compound  symmetry  system  theory  remark  V/N [Å3/atom]  measured
CoNiCu4  P2/m  -  HSE06  doubtful  12  -
MgHg2SeTe2  P3m1, No. 156  -  HSE06  -  33  -
Ga3AlPAs3  P3m1  -  r2SCAN  -  22  -
Ti3In  Pm-3m, No. 221  -  LDA  -  17  -
Na2NbO3F  I4mm  -  SevenNet-0 (machine-learned potential)  -  14  -
PdPt5Sn2  I4/mmm, No. 139  -  SevenNet-0 (machine-learned potential)  -  17  -
NiAu2Sn2  P-6m2, No. 187  -  PET-OMat-S (machine-learned potential)  -  20  -
CuAl3  Pm-3n, No. 223  -  rVV10  -  15  -
Zr2GaC  R3m  -  r2SCAN  -  17  -
LaCN2Cl  P21/m, No. 11  -  LDA  -  15  volume 15.92 Å³/atom (diffraction)
Cu2SnCl6  R3, No. 146  -  PET-OMAD-S+D3(BJ) (machine-learned potential)  -  21  -
Sn2PtS4Se2  C2/m, No. 12  +0.5% biaxial strain in the (100) plane  rev-vdW-DF2  -  23  -
TaRh2  Cmmm, No. 65  -  r2SCAN  -  15  -
Cs3H2F  Immm, No. 71  +0.75% biaxial strain in the (001) plane  PBEsol  -  29  -
NaMgAs  P-6m2, No. 187  -  mBEEF  -  25  NaMgAs (P4/nmm): volume 23.18 Å³/atom (diffraction)
ScCoFeGe2  I-4m2, No. 119  -2.25% biaxial strain in the (001) plane  r2SCAN  -  14  -
CaPbCl4  P4/mmm, No. 123  -  r²SCAN-L  -  27  -
Hf2ZrSe3Te3  P31m  -  rVV10  -  29  -
Sr3Ca3GeO8  C2/m, No. 12  +1.5% biaxial strain in the (001) plane  rigid-ion Morse (force field)  -  16  -
Sc2AlN3  P2/m, No. 10  -  LDA  -  10  -
HfSnS2Se2  C2/m, No. 12  -  rVV10  -  25  -
Na2ClBr  P4/mmm, No. 123  -  PBEsol  -  24  -
enargite Cu3AsS4  -  +0.5% biaxial strain in the (100) plane  r2SCAN  -  18  unstrained Cu3AsS4 (Pmn21): volume 18.37 Å³/atom (diffraction)
MgGeP2  P-4m2  -1% uniaxial strain along [100]  PET-OMat-S (machine-learned potential)  -  22  -
alpha-V2O5  Pmmn  -  MACE-MPA-0 (machine-learned potential)  doubtful: it relaxed to a cell whose proportions differ from the given one's by over 8%  14  volume 12.80 Å³/atom (292 K, diffraction)
Ca3PdAg2  P4/mmm  -  MS2  -  24  -
Ni5Al3  Cmmm, No. 65  -  LDA  -  11  -
Sc2NiAl  Pmm2, No. 25  -  HISS  -  18  -
HgIn4P4Se  R3m  -  HSE06  -  26  -
cobalt digermanide (CoGe2)  I4/mcm, No. 140  -  MACE-MPA-0 (machine-learned potential)  -  14  -
CdAlSbS  R3m, No. 160  -  optB86b-vdW  -  28  -
Ga2Al3As5  Cm, No. 8  -1.6% uniaxial strain along [100]  LDA  -  22  -